## NbLa3O7 (space group Cmcm, no. 63)
GGA-PBE results
length of lattice vector a: 11.21 angstrom
cell parameter along the b axis: 7.629 angstrom
unit cell dimension c: 7.825 angstrom
ρ: 6.171 g/cm³
avg. NN distance rNN: 2.168 angstrom
shortest center-to-vertex distance in the La coordination polyhedron: 2.347 angstrom
measured: a = 11.176, b = 7.639, c = 7.761 Å (polycrystal, X-ray diffraction, on the paper's own axes)

## Al6P4SbAs (space group Pm)
GGA-PBEsol results
ρ: 3.014 g/cm³
avg. NN distance rNN: 2.397 angstrom
length of lattice vector a: 6.880 angstrom
cell parameter along the b axis: 3.972 angstrom
unit cell dimension c: 9.728 angstrom
cell angle beta (conventional cell): 90.07 °

## PMnO3 (space group P4mm, no. 99)
rev-vdW-DF2 results
remark: not the ground state
V/N: 11.6 A^3/atom

## Ga2TeSe (space group P4/mmm)
LDA results
V/N: 21.9 A^3/atom

## Cu2SSe (space group P3m1)
PBE+D3(BJ) results
remark: doubtful: it includes the strain energy of another functional's geometry
formation enthalpy: -0.12 eV atom⁻¹

## Hf3Al3C5 (space group P63/mmc)
GGA-PBEsol results
V/N: 11.8 A^3/atom

## MgO, 2D sheet
PET-MAD-S 1.6 (machine-learned potential) results
average two-dimensional elastic modulus E2D: 115.5 N/m

## rutile TiO2, (001) biaxial strain, ε = -1%
r2SCAN+D3(BJ) results
theoretical electronic band gap: 2.23 eV
measured: unstrained TiO2 (rutile, P42/mnm): band gap 3.0 eV (direct)